Task: estimate the r²SCAN result for kagome LuMn6Sn6 (#191) (ferromagnetically ordered).
Answer: magnetic moment per atom 1.36 Bohr magnetons per atom

Task: estimate the GGA-PBEsol result for Fe5Ni3 (#5).
Answer: magnetic moment per atom 1.77 Bohr magnetons per atom
In the lab, Fe0.625Ni0.375 (alloy) shows a saturation moment per atom of 1.914 μB (2 K, mean moment, mainly fcc).

Q: What does PBE+U give for NaCrV2O6 (#35)?
A: The magnetic moment per atom is 0.50 Bohr magnetons per atom.

Task: estimate the GGA-PBE result for β-Cu2P2O7 (pressure: 12 GPa).
Answer: magnetic moment per atom 0.00 Bohr magnetons per atom

Task: estimate the PBE0 result for KCr3O8 (#12) (ferromagnetic (010) planes stacked antiferromagnetically).
Answer: magnetic moment per atom 0.00 Bohr magnetons per atom

Q: What does HSE give for a sheet of Cr3CoS4Br4?
A: The magnetic moment per atom is 0.75 Bohr magnetons per atom.

Q: What does AM05 give for Mn3Fe3Sn2 (#187) (under biaxial strain of +3% in the (0001) plane) (remark: doubtful: the cell may not be fully relaxed)?
A: The magnetic moment per atom is 1.89 Bohr magnetons per atom.

Q: What does PBE+U give for RbVFeF7 (#63)?
A: The magnetic moment per atom is 0.50 Bohr magnetons per atom.

Task: estimate the GGA-PBE result for CuCrAsI (#160) (under biaxial strain of +1% in the (0001) plane).
Answer: magnetic moment per atom 0.75 Bohr magnetons per atom

Q: What does LDA give for Ba2HfRuO6 (#123) (remark: not the ground state)?
A: The magnetic moment per atom is 0.05 Bohr magnetons per atom.

Task: estimate the AM05 result for NiO (R-3m).
Answer: magnetic moment per atom 0.00 Bohr magnetons per atom

Task: estimate the revTPSS result for bcc Fe (under biaxial strain of +2% in the (001) plane).
Answer: magnetic moment per atom 2.22 Bohr magnetons per atom
Measurements on unstrained Fe (Im-3m) find a saturation moment per atom of 2.22 μB (from saturation magnetisation).

Q: What does GGA-PBE give for ScHfCo2 (#225)?
A: The magnetic moment per atom is 0.29 Bohr magnetons per atom.

Task: estimate the vdW-DF result for RbK2Mn2F7 (#139) ((001) biaxial strain, ε_∥ = +1.5%, ε_⊥ = 0) (remark: not the ground state).
Answer: magnetic moment per atom 0.83 Bohr magnetons per atom

Q: What does PBE+U give for Sr4Co3ReO12 (P4/mmm)?
A: The magnetic moment per atom is 0.10 Bohr magnetons per atom.

Q: What does rev-vdW-DF2 give for MoVTe2Se2 (#156) (under biaxial strain of +1% in the (0001) plane)?
A: The magnetic moment per atom is 0.13 Bohr magnetons per atom.

Q: What does GGA-PBEsol give for BaNi2N2O8 (#148)?
A: The magnetic moment per atom is 0.00 Bohr magnetons per atom.

Task: estimate the GGA-PBE result for VSe (#194) (remark: not the ground state).
Answer: magnetic moment per atom 1.12 Bohr magnetons per atom

Q: What does PBE+U give for Na2Li6MnO6 (#185)?
A: The magnetic moment per atom is 0.00 Bohr magnetons per atom.

Task: estimate the HSE result for Tl3CeF6 (#225) (pressure: 0.5 GPa).
Answer: magnetic moment per atom 0.10 Bohr magnetons per atom

Q: What does revPBE give for FeCoPdCu (#47)?
A: The magnetic moment per atom is 1.24 Bohr magnetons per atom.

Q: What does GGA-PBEsol give for Mn2PdZn (#123) (under biaxial strain of +1.2% in the (001) plane) (remark: not the ground state)?
A: The magnetic moment per atom is 1.94 Bohr magnetons per atom.

Q: What does LDA (VWN) give for MnFeNi2 (#47) ((001) biaxial strain, ε_∥ = +2%, ε_⊥ = 0)?
A: The magnetic moment per atom is 0.00 Bohr magnetons per atom.

Task: estimate the GGA-PBE result for L12-ordered Fe3Pt.
Answer: magnetic moment per atom 2.14 Bohr magnetons per atom
In experiments on it, the saturation moment per atom is 2.15 μB.